DFT results

Crystal	Symmetry	Case	Theory	Remark	Result	expt.
Al2 In1 P2 Sb1(11-20)	P3m1	8.1 Å slab	HSE06	doubtful: it includes the strain energy of another functional's geometry	E_surf 0.46 J/m^2	-
B1 Ru1(100)	Immm	7.2 Å slab	r2SCAN	-	work function φ 4.80 eV	-
Y5CS5	C2/m	(100) surface, 11.5 Å film	HISS	doubtful: it includes the strain energy of another functional's geometry	E_surf 1.41 J/m^2	-
C6 Hf2 Ta3 V1(100)	C2/m	4.7 Å slab	HSE12s	-	calculated electronic band gap 0.00 eV	-
K2LiNiF6	Fm-3m	-	HSE06	-	maximum spin magnetic moment on a single atom 0.873 μB	-
Al1 Co1 Ir1 Pt1	P4mm	point defect Ge_Al, 12.5% Ge substitution	r²SCAN+rVV10	-	electronic density of states near the Fermi level (within about 0.4 eV) 0.500 states/eV per atom; spin polarisation in the vicinity of the Fermi level -38.73 %; net μ_spin per cell 20.83 μB; maximum spin magnetic moment on a single atom 2.208 μB	-
La2GeI2	R-3m	sheet, 3 layers	HSE06+D3	-	electron band mass 0.27 m₀	-
stannite Cu2CdSnSe4	I-42m	Co substituting for Cu, 1 in 8	r2SCAN	-	substitutional energy 0.64 eV	-
Co1 U1(110)	I2_13	13.2 Å slab	PBEsol	-	average nearest-neighbor distance ⟨dNN⟩ 2.545 angstrom; slab thickness d between the centres of the outermost atoms 11.40 angstrom; minimum interatomic distance 2.496 angstrom	-
antiperovskite Co4N	-	point defect Mg_Co (12-fold site), 3.12% Mg substitution	LDA	-	electronic density of states near the Fermi level (within about 0.4 eV) 1.211 states/eV per atom; spin polarisation in the vicinity of the Fermi level -58.15 %; net μ_spin per cell 44.42 μB; maximum spin magnetic moment on a single atom 1.897 μB	-
Bi1 Sc5 Te4(010)	Immm	5.8 Å slab	EV93	-	work function φ 3.21 eV	-
BaSrBi4O12	C2/m	-	vdW-DF3-opt1	doubtful	hole effective mass (harmonic mean over directions) 4.067 m₀	-
Ag2 Bi2 O2 S1 Se1	P4mm	point defect Sn_Bi (site 2 of 2), site fraction 1/8	r²SCAN+rVV10	doubtful: it includes the strain energy of another functional's geometry	substitutional energy 0.37 eV	-
Mo1 Rh7	Fm-3m	point defect V_Mo^{×}, 32-site supercell, μ_Mo at the Mo-rich limit	MACE-MPA-0 (machine-learned potential)	-	E_form 1.58 eV	-
Mg1 N2 Zn2(10-11)	P-3m1	10.2 Å slab	optPBE-vdW	-	electron affinity 3.72 eV	-
Ag1 Hf1 Pd2(110)	P4/mmm	12.0 Å slab	r2SCAN	-	electronic density of states near the Fermi level (within about 0.2 eV) 0.379 states/eV per atom	-
ZrS	I41md	-	HSE06	-	reflectance R at λ = 589 nm 51.27 %; refractive index at 589 nm 3.511; imaginary refractive index (589 nm) 2.911; refractive index at 193 nm 2.254; imaginary refractive index (193 nm) 1.907	-
Sc1 Se2 Y1(11-20)	R3m	5.7 Å slab	HSE06	-	calculated electronic band gap 0.00 eV	-
Nb2 Pt3 S8 Se2	P-3m1	point defect S_Nb^{×}, 45-atom cell, μi = μi(pure element)	r²SCAN+D3(BJ)	-	E_form 4.50 eV	-
Nb1 Pd3	Pmmn	-	BEEF-vdW	-	atomic volume 15.9 Å³/atom	Nb1 Pd3 (I4/mmm): volume = 15.01 Å³/atom (diffraction)
Al1 Fe1 Si1	I4mm	point defect V_Fe^{×}, simulation box of 27 atoms	HSE06	-	electronic density of states near the Fermi level (within about 0.4 eV) 0.158 states/eV per atom; spin polarisation in the vicinity of the Fermi level 55.36 %; net μ_spin per cell 8.891 μB; maximum spin magnetic moment on a single atom 1.660 μB	-
C2 Ge3 Si11	P1	point defect V_Si^{×} (site 6 of 11), 32-atom cell, μi = μi(pure element)	HSE06	doubtful: it includes the strain energy of another functional's geometry	E_form 1.92 eV	-
BaSr2In3	P4/mmm	(110) surface, 8.6 Å film	r2SCAN	-	E_surf 0.56 J/m^2	-
delafossite PdCoO2	R-3m	point defect Rh_Pd, 14.3% Rh substitution	LDA	-	electronic density of states near the Fermi level (within about 0.4 eV) 0.439 states/eV per atom	-